DFT results

Measurements on unstrained Cr2S3 (R-3) find a band gap of 0.98 eV (powder, UV-Vis absorption).
Task: estimate the HSE06 result for Cr2S3 (space group R-3) (+2.4% uniaxial strain along [0001]).
Answer: computed band gap 1.26 eV

Measurements on SnS (alpha-SnS, orthorhombic Pnma) find a band gap of 1.05 eV.
Q: What does PBE give for SnS (tin monosulfide) (space group #64)?
A: The computed band gap is 0.64 eV.

Q: What does optB86b-vdW give for GeBiSb$_3$S$_7$ (space group #156)?
A: The computed band gap is 0.45 eV.

Q: What does HSE06 give for CePbAl$_2$O$_6$ (space group #155) (-1.2% biaxial strain parallel to (0001))?
A: The computed band gap is 1.23 eV.

In experiments on AgInTe2 (I-42d), the band gap is 0.97 eV (chalcopyrite, 300 K).
Task: estimate the HSE06@PBE result for AgInTe2 (space group I-42d).
Answer: computed band gap 0.85 eV

As measured, unstrained Ga2PAs (alloy, F-43m) has a band gap of 2.0 eV (300 K).
Q: What does HSE06@PBE give for Ga2PAs (space group Pmn21) (+1.6% uniaxial strain along [010])?
A: The computed band gap is 1.86 eV.

Q: What does GW (G0W0@PBE) give for GaAlSb$_2$ (space group #156)?
A: The computed band gap is 0.64 eV.

In the lab, Si0.5Ge0.5 (alloy, amorphous) shows an optical gap of 1.43 eV (film, hydrogenated a-Si,Ge:H, about 50 at.% Ge, magnetron sputtered, Tauc plot).
Task: estimate the LDA (VWN) result for SiGe (space group #119).
Answer: computed band gap 0.00 eV

Task: estimate the r²SCAN result for CoNi$_4$Si$_{10}$ (space group #71).
Answer: computed band gap 0.00 eV

Task: estimate the vdW-DF-cx result for TaWMo2Se8 (space group Pmm2) (+2.25% biaxial strain in the (010) plane, other dimensions held).
Answer: computed band gap 0.00 eV

Task: estimate the LDA result for In$_2$Ga$_3$AlP$_6$ (space group #8).
Answer: computed band gap 0.98 eV

Q: What does r²SCAN0 give for Mg$_3$Al$_2$N$_4$ (space group #15)?
A: The computed band gap is 5.27 eV.

In the lab, AlN (P63mc) shows a band gap of 6.1 eV.
Task: estimate the GW (G0W0@LDA) result for AlN (aluminum nitride).
Answer: computed band gap 5.66 eV

In the lab, Cs2TiCl6 (Fm-3m) shows an optical gap of 2.54 eV (film, optical absorption onset).
Task: estimate the PBE0 result for vacancy-ordered double perovskite cesium hexachlorotitanate (at a pressure of 3 GPa).
Answer: computed band gap 4.27 eV

Task: estimate the GW (G0W0@PBE) result for SnGeS$_2$ (space group #31).
Answer: computed band gap 1.03 eV

When AgGaSSe (alloy, I-42d) is measured, the band gap is 2.33 eV (nanostructure, UV-vis absorption edge extrapolation).
Q: What does LDA give for AgGaSSe (space group #187)?
A: The computed band gap is 0.00 eV.